According to PET-OMat-S (machine-learned potential), CdSnSTe (R3m) has a bulk modulus B of 23 GPa.
According to LDA, rhombohedral NaAsF4 (No. 166) has a bulk modulus B of 75 GPa.
According to PBEsol, Ag3Sb (Pm-3m) has a bulk modulus B of 102 GPa.
At the PBE level, tetragonal Pb3SnSe4 (No. 123) shows a bulk modulus B of 46 GPa.
According to PET-OMat-S (machine-learned potential), rhombohedral zinc silicon nitride (ZnSiN2) (No. 166) has a bulk modulus B of 221 GPa.
According to EAM (force field), hexagonal CuCo2Ni (No. 187) has a bulk modulus B of 158 GPa.
As measured, LaH2 (Fm-3m) has a bulk modulus of 66.7 GPa (at room temperature, by high-pressure x-ray diffraction). At the PBE level, fluorite-type lanthanum dihydride shows a bulk modulus B of 62 GPa.
According to PET-OMat-S (machine-learned potential), Mg10InPb (P-62m) has a bulk modulus B of 34 GPa.
According to rigid-ion Morse (force field), rhombohedral Mg2SnSiO6 (No. 146) has a bulk modulus B of 163 GPa.
At the PET-OMat-S (machine-learned potential) level, NaGeI3 (P21/m) shows a bulk modulus B of 4 GPa.
According to LDA, cubic ZnIr (No. 221) has a bulk modulus B of 268 GPa.
According to PBEsol, Hg2STe (P3m1) has a bulk modulus B of 48 GPa.
At the SevenNet-l3i5 (machine-learned potential) level, trigonal AuInSe2 (No. 156) shows a bulk modulus B of 35 GPa.
At the rVV10 level, trigonal yttrium monoiodide (YI) (No. 164) shows a bulk modulus B of 27 GPa.
At the SevenNet-0+D3(BJ) (machine-learned potential) level, trigonal InGa7S8 (No. 156) shows a bulk modulus B of 33 GPa.
At the PBE level, cubic Pb2FeH6 (No. 225) shows a bulk modulus B of 53 GPa.